Calculated properties

rev-vdW-DF2 run on SnS [F-43m] finished: V/N = 34.0 Å3/atom; vs measured: SnS (Pnma): volume 24.54 Å³/atom (diffraction)
MACE-MPA-0 (machine-learned potential) run on Nb2 W5 [#12], -1% axial strain in the [100] direction finished: V/N = 16.6 Å3/atom
GGA-PBE run on ordered TiPtSi0.5Ge0.5 [#115] finished: V/N = 17.5 Å3/atom
PBE+D3(BJ) run on ordered W0.25Mo0.75S1.75Se0.25 [#156] finished: V/N = 17.6 Å3/atom
PET-OMat-S (machine-learned potential) run on Si8 Ti3 V1 [#38] finished: V/N = 14.0 Å3/atom
GGA-PBEsol run on Zn2SSe [P3m1], +0.75% biaxial strain in the (0001) plane finished: V/N = 20.9 Å3/atom
SevenNet-0 (machine-learned potential) run on Ti [Im-3m] finished: V/N = 17.2 Å3/atom; vs measured: volume 17.68 Å³/atom (298 K, diffraction)
GFN1-xTB (tight binding) run on α-Si3N4 [#159], -0.8% axial strain in the [11-20] direction finished: V/N = 11.4 Å3/atom; vs measured: unstrained Si3N4 (P31c): volume 10.49 Å³/atom (diffraction)
MACE-MPA-0 (machine-learned potential) run on trigonal Ti2C [#166], (10-10) biaxial strain, ε = -1.5% finished: V/N = 12.9 Å3/atom
GGA-PBE run on 4H-SrMnO3, (0001) biaxial strain, ε = -3% (remark: not the ground state) finished: V/N = 11.5 Å3/atom; vs measured: unstrained SrMnO3 (P63/mmc): volume 11.64 Å³/atom (diffraction)
LDA run on Al1 N2 Y1 [#187] finished: V/N = 13.5 Å3/atom
GGA-PBEsol run on Ba2 Fe1 O6 Te1 [#139] finished: V/N = 13.6 Å3/atom
PET-OMAD-S+D3(BJ) (machine-learned potential) run on In6As3SbP2 [P31m], -3% uniaxial strain along [0001] finished: V/N = 26.9 Å3/atom
SevenNet-0 (machine-learned potential) run on C1 Mo1 N4 Ti4 [#44] finished: V/N = 9.8 Å3/atom
PBE+D3(BJ) run on Ti2N2ClBr [Pmm2], +0.75% biaxial strain in the (001) plane finished: V/N = 17.4 Å3/atom
PET-OMAD-S (machine-learned potential) run on C3 Si2 [#160], (0001) biaxial strain, ε = +1% finished: V/N = 9.8 Å3/atom
GGA-PBEsol run on Na1 S2 Sn1 [#123] finished: V/N = 20.6 Å3/atom
LDA run on Bi2 Pt2 Te5 [#164] finished: V/N = 26.6 Å3/atom
GGA-PBEsol run on Al1 B2 [#191], (10-10) biaxial strain, ε = +1.5% finished: V/N = 8.7 Å3/atom
GGA-PBE run on Mn1 Na1 O2 [#2] finished: V/N = 11.3 Å3/atom; vs measured: Mn1 Na1 O2 (C2/m): volume 10.70 Å³/atom (diffraction)
PET-OMAD-S (machine-learned potential) run on Li8GeO6 [P63cm], +4.5% uniaxial strain along [1-100] finished: V/N = 9.5 Å3/atom; vs measured: unstrained Li8GeO6 (P63cm): volume 9.37 Å³/atom (diffraction)
PBE+U run on C2 Li2 Mn1 O6 [#14] finished: V/N = 13.7 Å3/atom
LDA run on ordered In0.5GaAl0.5Se3 [#146] finished: V/N = 21.5 Å3/atom
GFN1-xTB (tight binding) run on Al1 As2 Ga2 P1 [#8], (001) biaxial strain, ε = -2% finished: V/N = 22.2 Å3/atom
GGA-PBE run on Al3 Co1 Cu2 [#99], external pressure of 1.5 GPa finished: V/N = 13.5 Å3/atom
GGA-PBEsol run on olivine LiMnPO4 (remark: not the ground state) finished: V/N = 10.6 Å3/atom; vs measured: volume 10.81 Å³/atom (diffraction)
LDA run on Ag2 Ga1 Te4 V1 [#82], +3% axial strain in the [001] direction finished: V/N = 28.8 Å3/atom
GGA-PBEsol run on O2 Tc1 [#141] finished: V/N = 12.1 Å3/atom
PBEsol+U run on Cd1 Mg3 O6 Zn2 [#157] finished: V/N = 12.5 Å3/atom
GGA-PBEsol run on As1 Ga3 N2 [#156], (0001) biaxial strain, ε = +1% finished: V/N = 14.9 Å3/atom
GGA-PBEsol run on ordered Cu2Ge0.5Si0.5Sb2 [#38] finished: V/N = 19.7 Å3/atom
MACE-MPA-0 (machine-learned potential) run on In1 Nb6 Sn1 [#200] finished: V/N = 19.0 Å3/atom